Calculated properties

VCrP2 [Imm2, #44] by MACE-MPA-0 (machine-learned potential) => bulk modulus 164 GPa
W [Im-3m] by GGA-PBE => volume 16.1 Å³/atom; vs experiment: volume = 15.85 Å³/atom (diffraction)
MoWGe2Si2 [Cm, #8] by SevenNet-l3i5 (machine-learned potential) (remark: without LO-TO splitting) => highest zone-center phonon frequency 424 cm-1
AlAs [F-43m, #216], in the AlP lattice by GGA-PBE (remark: without LO-TO splitting) => highest zone-center phonon frequency 398 cm-1; vs experiment: unstrained AlAs (zinc blende, F-43m): highest zone-centre phonon = 363 cm⁻¹ (Raman)
PtZrS4 [P2/m, #10], (100) biaxial strain, ε = -1.5% by GW (G₀W₀@PBE) (remark: doubtful: the step to a band edge, which was taken from another method's bands, may not hold here) => calculated band gap 1.27 eV
Ir3Pt2CoFe2 [Pmm2, #25] by r2SCAN meta-GGA => net magnetic moment 1.13 μB/atom
Al5Ta3 [Pmmm, #47], (010) biaxial strain, ε = -1.2% by LAK => density of states within about 0.2 eV of the Fermi level 0.449 states/eV per atom
Cd4SeTe3 [P3m1, #156], (0001) biaxial strain, ε = +2% by PW91 => calculated smallest direct gap 0.369 eV
Al2ScLa3O9 [P4/mmm, #123] by GGA-PBE => mean electron effective mass 0.63 m_e
GeSnS2Se2, two-dimensional crystal by HSE06 hybrid DFT => calculated smallest direct gap 1.370 eV
BiInSe [P3m1, #156] by PBE+D3(BJ) => volume 27.6 Å³/atom
MnCa3O4 [C2/m, #12], (010) biaxial strain, ε = +1% by PET-OMat-S+D3(BJ) (machine-learned potential) => energy relative to the unstrained cell 1.820 meV/atom, mean in-plane stress, positive in tension 2.207 GPa
CdSiAs2 [P3m1] by DFT-LDA (remark: without LO-TO splitting) => highest zone-center phonon frequency 396 cm-1
InCu2ScO4 [P-3m1, #164] by MACE-MPA-0 (machine-learned potential) => bulk modulus 123 GPa
violarite (FeNi2S4) [Fd-3m] by GGA-PBEsol => lattice constant a 9.244 Å, density 5.070 g/cm³, mean distance to the nearest neighbour 2.135 Å; vs experiment: a = 9.445 Å (violarite, natural mineral, variable), density = 4.79 g/cm³ (violarite, calculated from cell constant and ideal composition, X-ray cell)
AlCoO3 [R-3, #148], pressure: 9 GPa by GGA-PBEsol (remark: doubtful) => mean electronic relative permittivity 7.744, long-wavelength refractive index (mean over directions) 2.783
CrO3 [Ama2, #40] by optB88-vdW => volume 14.3 Å³/atom; vs experiment: volume = 14.71 Å³/atom (diffraction)
InGaPSb [P3m1] by GGA-PBE => elastic constant C44 22.96 GPa
Pb2O3 [Cmcm, #63], +2% uniaxial deformation along [100] by GGA-PBE => calculated band gap 0.85 eV
LaZn3Si2 [P6/mmm] by PET-OMAD-S (machine-learned potential) => shear modulus (Hill average) 26.87 GPa, Young's modulus (Hill average) 72.43 GPa, elastic constant C11 112.7 GPa, elastic constant C12 58.92 GPa, elastic constant C13 56.70 GPa, elastic constant C33 148.2 GPa
TaAlBa2O6 [Fm-3m, #225] by GW (G₀W₀@PBEsol) => calculated band gap 5.26 eV
MoTi5N6 [C2/m, #12], -3.6% uniaxial deformation along [001] by r2SCAN meta-GGA => lattice constant a 9.608 Å, lattice constant b 4.269 Å, lattice constant c 5.803 Å, density 6.138 g/cm³, mean distance to the nearest neighbour 2.083 Å, shortest distance from Mo to its first shell of neighbours 2.134 Å
SrZn2PAs [P4mm] by RPBE => hole mass (harmonic mean over directions) 0.323 m_e
Mg3ZnO4 [Cmmm], +1.5% uniaxial strain along [100], other dimensions held by rigid-ion Morse (force field) => energy relative to the unstrained cell 2.001 meV/atom, uniaxial stress, positive in tension 4.465 GPa
Al2GaIn3Sb6 [P3m1, #156] by GGA-PBEsol => formation energy -0.09 eV/atom
GeSiO4 [C2, #5], (001) biaxial strain, ε = -1.2% by GGA-PBE => lattice constant a 4.984 Å, lattice constant b 8.878 Å, lattice constant c 8.566 Å, density 2.887 g/cm³, mean distance to the nearest neighbour 1.657 Å, shortest distance from Ge to its first shell of neighbours 1.742 Å
Al3GaO6 [R3, #146] by GW (G₀W₀@PBE) => calculated band gap 7.36 eV; vs experiment: Al3GaO6 (alloy, R-3c): band gap = 7.88 eV (film, XPS energy-loss onset)
GeSe, two-dimensional crystal, +0.8% uniaxial strain along the shortest lattice vector by HSE06@PBE => electron affinity 3.19 eV
Bi2Sn2Ni3 [C2/m, #12], (001) biaxial strain, ε = +0.75% by PET-OMat-S (machine-learned potential) => energy relative to the unstrained cell 0.775 meV/atom, mean in-plane stress, positive in tension 0.822 GPa
hcp Rb by MACE-MPA-0 (machine-learned potential) => lowest optical phonon at the zone centre (negative if imaginary) 13.16 cm⁻¹
In2Al2PAs3 [Pm] by DFT-LDA => mean electron effective mass 0.07 m_e
Ti5HfSi6 [Pmmm, #47], pressure: 5 GPa by PET-MAD-S 1.6 (machine-learned potential) => volume 14.4 Å³/atom